Computed values

Calculations on CuAuNa₂O₄ (space group Amm2) with LDA+U yield a calculated band gap of 0.00 eV.
With PBE, we obtain for MoSeO6 (space group Pmn21) a calculated band gap of 0.00 eV.
Calculations on ordered Ta₀.₂₅Nb₀.₇₅P (space group C2) (+2.25% [100] uniaxial strain) with HSE06 yield a calculated band gap of 0.00 eV.
With LDA, we obtain for NbTaO₅ (space group Pmm2) a calculated band gap of 1.89 eV.
With PBE, we obtain for ordered Ti₀.₅Zr₀.₅C (space group P4/mmm) (same cell size and shape as TiTaC₂) a calculated band gap of 0.00 eV.
Calculations on MgSnO2 (space group Imma) (-3.6% uniaxial strain along [010]) with HSE06@PBE yield a calculated band gap of 2.09 eV.
Calculations on In3AlO6 (space group R3) with PBE yield a calculated band gap of 1.76 eV.
With r2SCAN+rVV10, we obtain for Ag3NiAl4 (space group R3) (on the lattice of Pt3NiAl4) a calculated band gap of 0.00 eV.
With LDA, we obtain for ordered SnSe₀.₂Te₀.₈ (space group C2/m) a calculated band gap of 0.00 eV.
With HSE06, we obtain for Bi₂Sn₂Pb₄O₁₃ (space group Imm2) a calculated band gap of 1.96 eV.
With PBE0, we obtain for 2H-gallium antimonide (biaxial ε_∥ = -0.5%, (0001) plane) a calculated band gap of 1.50 eV. As measured, GaSb (P63mc) has a band gap of 0.84 eV (nanostructure, monochromated valence EELS onset).
Calculations on Zn5S3Se2 (space group Cm) (+2% uniaxial strain along [001]) with LDA yield a calculated band gap of 1.32 eV.